Calculations on Ni₄Pt₂FeCr in Pmmm, No. 47 with PET-OMat-S (machine-learned potential) yield a compression modulus of 160 GPa.
With MACE-MPA-0 (machine-learned potential), we obtain for BiK₆SbO₈ in P2, No. 3 an atomic volume of 17.8 Å³ per atom.
With DFT (PBE), we obtain for AlLuN₂ in P4/mmm, No. 123 an atomic volume of 11.5 Å³ per atom.
With WC, we obtain for ordered Mg₀.₅Zn₀.₅O in P3m1, No. 156 a calculated smallest direct gap of 1.619 eV. When Mg0.5Zn0.5O (alloy, P63mc) is measured, the band gap is 4.5 eV (film).
With PBE0, we obtain for ordered Ba₀.₅Ca₀.₅HfO₃ in P4mm, No. 99 (P4mm configuration, 33% heteroatomic pairs) a calculated band gap of 5.89 eV.
With r2SCAN meta-GGA, we obtain for ordered InP₀.₂₅As₀.₂₅Sb₀.₅ in I4̄, No. 82 (remark: without LO-TO splitting) a highest optical phonon frequency at Γ of 299 cm^-1.
Calculations on TiSn₃S₄Se₄ in P3̄m1, No. 164 with r²SCAN+D3(BJ) yield a ΔHf of -0.71 eV atom⁻¹.
With DFT-LDA, we obtain for Ni₂RuFe₂ in R3̄m, No. 166 (remark: doubtful: it includes the strain energy of another functional's geometry) a ΔHf of 0.12 eV atom⁻¹.
Calculations on MoP in P-6m2 (+1.2% biaxial strain in the (0001) plane) with PET-MAD-S 1.6 (machine-learned potential) yield an atomic volume of 14.7 Å³ per atom. When unstrained MoP (P-6m2) is measured, the volume is 14.35 Å³/atom (diffraction).
Calculations on WTa₃C₄ in Pmmm, No. 47 with DFT-LDA yield an atomic volume of 10.6 Å³ per atom.
Calculations on Sn₂BiKO₆ in P4/mmm, No. 123 with r2SCAN meta-GGA yield an atomic volume of 13.3 Å³ per atom.
Calculations on Au in Fm3̄m, No. 225 with EAM (force field) yield a longitudinal acoustic velocity (polycrystalline average) of 3.253 km/s, a transverse acoustic velocity vT in polycrystalline form of 1.196 km/s and an elastic-constant Debye temperature TD of 157.2 K. Measurements on it find a longitudinal speed of sound of 3240 m/s (293 K, hard drawn), a transverse speed of sound of 1220 m/s and a Debye temperature of 165 K (low-temperature value).
With rVV10, we obtain for 2H-WSe₂ in P6₃/mmc, No. 194 a GH of 33.87 GPa, a modulus of elasticity (Hill average) of 83.35 GPa, an elastic constant C11 of 176.1 GPa, an elastic constant C12 of 37.74 GPa and an elastic constant C13 of 14.04 GPa. Experimentally, WSe2 (P63/mmc) has a Young's modulus of 258.6 GPa (monolayer).
Calculations on CdPbTe₂ in P3m1, No. 156 (at a pressure of 2 GPa) with mBJ yield a CBM effective mass of 0.35 m_e.
Calculations on ordered Zr₀.₇₅Ti₀.₂₅N in Imma, No. 74 with r2SCAN meta-GGA yield a ΔHf of -1.94 eV atom⁻¹.
Calculations on CuLiS in F4̄3m, No. 216 with PBEsol+U yield a CBM effective mass of 0.22 m_e.
Calculations on ordered Ge₀.₂₅Si₀.₇₅C in P3m1, No. 156 with optB88-vdW yield a calculated band gap of 2.06 eV.
With DFT (PBE), we obtain for Sb3As in R-3m (+1.5% biaxial strain in the (0001) plane) (remark: without LO-TO splitting) a highest optical phonon frequency at Γ of 171 cm^-1.
With DFT (PBEsol), we obtain for ZrCdO₃ in R3c, No. 161 an atomic volume of 12.9 Å³ per atom.
Calculations on CaCNSb in R3m, No. 160 (lattice fixed to that of CaCNAs) with DFT (PBEsol) yield an average distance from each atom to its closest neighbor of 1.711 Å and an avg. 1NN shell distance (Sb site) of 1.949 Å.
With MACE-MPA-0 (machine-learned potential), we obtain for GaIn₂P₃ in I4̄m2, No. 119 a GH of 32.96 GPa, a modulus of elasticity (Hill average) of 85.69 GPa, an elastic constant C11 of 119.8 GPa, an elastic constant C12 of 33.63 GPa, an elastic constant C13 of 57.45 GPa and an elastic constant C33 of 106.4 GPa.
Calculations on AuAgSSe in R3m, No. 160 with DFT-LDA yield a D(E) averaged from about 0.2 eV below to about 0.2 eV above EF of 0.774 states/eV per atom and an avg. Fermi velocity vF of 4.908 10⁵ m/s.
Calculations on ordered Sn₀.₂₅Ge₀.₆₂₅Si₀.₁₂₅ in P3m1, No. 156 with MACE-MPA-0 (machine-learned potential) yield an atomic volume of 25.7 Å³ per atom.
Calculations on NiBa₂Ge₂O₇ in P2₁2₁2, No. 18 with r2SCAN meta-GGA yield a net magnetization of 0.17 μB/atom.